DFT results

Formula; Space group; System; Method; Result; expt.
PtEuGe3; I4mm; -; MACE-MPA-0 (machine-learned potential); average volume per atom 20.7 Å³ per atom; volume = 20.05 Å³/atom (293 K, diffraction)
RuNb3; Pm-3n; -0.5% uniaxial strain parallel to [111]; HSE06 hybrid DFT; average volume per atom 16.7 Å³ per atom; -
Cd5Zn3Se4Te4; Cm; -; PET-OMat-S (machine-learned potential); lowest zone-center optical phonon frequency (negative if imaginary) 26.29 cm-1; -
ZnHgCdSe3; P3m1; -; Stillinger-Weber (force field); lowest zone-center optical phonon frequency (negative if imaginary) 49.85 cm-1; -
CuNiLa2; Fm-3m; -; DFT (PBEsol); "near-Fermi-level density of states (DOS, window half-width ≈ 0.2 eV) 0.993 states/eV per atom; Fermi-surface average of v_F 3.688 10⁵ m/s; relative energy E_rel (reference: P21/m structure) 78.07 meV/atom"; -
YbFe2Ge2; I4/mmm; no spin; BLYP; near-Fermi-level density of states (DOS, window half-width ≈ 0.4 eV) 1.090 states/eV per atom; -
AlTaHf; P63/mmc; -; WC; bulk modulus K 154 GPa; -
Mo2NiPt; Pmm2; at 4 GPa; DFT (PBEsol); "near-Fermi-level density of states (DOS, window half-width ≈ 0.2 eV) 0.788 states/eV per atom; Fermi-surface average of v_F 3.387 10⁵ m/s"; -